First-principles data

Task: estimate the GFN1-xTB (tight binding) result for MoSe2 (R-3m) (remark: doubtful: it relaxed to a cell whose proportions differ from the given one's by over 8%).
Answer: volume per atom 20.7 Å³/atom

Experiment gives unstrained GeSe (Pnma) a volume of 22.91 Å³/atom (diffraction).
Task: estimate the r2SCAN+rVV10 result for alpha-GeSe (Pnma, #62) (+1% uniaxial strain parallel to [010]).
Answer: volume per atom 23.8 Å³/atom

Q: What does DFT (PBEsol) give for CsKIn2O2 (Cm)?
A: The volume per atom is 24.9 Å³/atom.

Q: What does DFT-LDA give for cubic TaRe (Pm-3m, #221)?
A: The enthalpy of formation is -0.40 eV per atom.

Task: estimate the HISS result for Y4C3 (I-43d).
Answer: theoretical Eg 1.46 eV

Task: estimate the r2SCAN meta-GGA result for cubic Yb4Ag3PtSb4 (P-43m, #215) (remark: doubtful).
Answer: density of states within about 0.4 eV of the Fermi energy 5.452 states/eV per atom

Q: What does DFT (PBEsol) give for Sr2Ni2GaGe (P4mm)?
A: The enthalpy of formation is -0.43 eV per atom.

Task: estimate the HSE06 hybrid DFT result for triclinic CuAuCdGeS3Te (P1, #1) (at 2 gigapascals).
Answer: theoretical Eg 1.00 eV